Experiment gives C (Fd-3m) a = 3.57 Å (cubic, 298 K). According to optB86b-vdW, C in Fd-3m has a lattice parameter along the a axis of 3.568 Å.

At the optB88-vdW level, Fe2MnGa in Fm-3m shows a lattice parameter along the a axis of 5.676 Å.

Experiment gives AuSe (C2/m) a = 8.355, b = 3.663, c = 6.262 Å (X-ray diffraction, on the paper's own axes). At the r2SCAN0 level, AuSe in No. 12 shows a lattice parameter along the a axis of 9.046 Å, a cell parameter along the b axis of 3.658 Å, a length of lattice vector c of 6.329 Å and a lattice angle β of 103.48 deg.

Measurements on EuZn2P2 (P-3m1) find a = 4.085, c = 7.002 Å (trigonal anti-La2O3 (CaAl2Si2) type, single crystal, 213 K, single-crystal X-ray diffraction). According to HSE06, EuZn2P2 in No. 164 has a lattice parameter along the a axis of 4.089 Å and a length of lattice vector c of 7.008 Å.